compound  symmetry  case  method  remark  result  lab value
hexagonal RuYP  P-62m  -  PET-OMat-S (machine-learned potential)  -  B0 136 GPa  -
monoclinic strontium orthogermanate (Sr2GeO4)  P2_1/m  -  DFT-r2SCAN  -  volume per atom 16 Å³ per atom  -
orthorhombic CN  Pnnm  uniaxial strain ε = +1% along [010]  B3LYP  -  lowest Γ-point phonon frequency excluding acoustic modes (imaginary reported as negative) 292.8 cm⁻¹  -
InAl2AsPSb  C2  -  revPBE0  -  calculated bandgap 1.9 eV  -
NiSnF6  R-3  -  PBEsol+U  -  volume per atom 13 Å³ per atom  volume = 13.18 Å³/atom (diffraction)
tetragonal GaIn3Sc4Sr4  I4mm  uniaxial strain ε = -2% along [110]  DFT (LDA)  -  DOS within ~0.4 eV of EF 0.829 states/eV per atom  -
rhombohedral indium gallium zinc oxide (InGaZnO4)  R3m  pressurized to 2.5 GPa  PET-OMAD-S (machine-learned potential)  -  volume per atom 12 Å³ per atom  -
rhombohedral Mg2SrTeO6  R-3  pressurized to 5 GPa  DFT-PBEsol  without LO-TO splitting  top zone-centre optical mode 752 cm⁻¹  -
trigonal ZnSr2BaSi2O8  P-3m1  -2.25% biaxial strain in (11-20), no Poisson relaxation  DFT-PBEsol  -  static k value 19  -
trigonal SnGeC4  P3m1  -  PET-OMAD-S (machine-learned potential)  without LO-TO splitting  top zone-centre optical mode 1215 cm⁻¹  -
tetragonal In2SeI4  I4/mmm  -  LDA (VWN)  -  hole conductivity effective mass (directional harmonic mean) 0.381 m_e  -
orthorhombic AlCo3W2  Cmmm  -3.6% biaxial strain in (001), no Poisson relaxation  DFT-HSE06  -  DOS within ~0.2 eV of EF 0.348 states/eV per atom; strain energy per atom 69.69 meV/atom; mean biaxial stress (tension positive) -27.69 GPa  -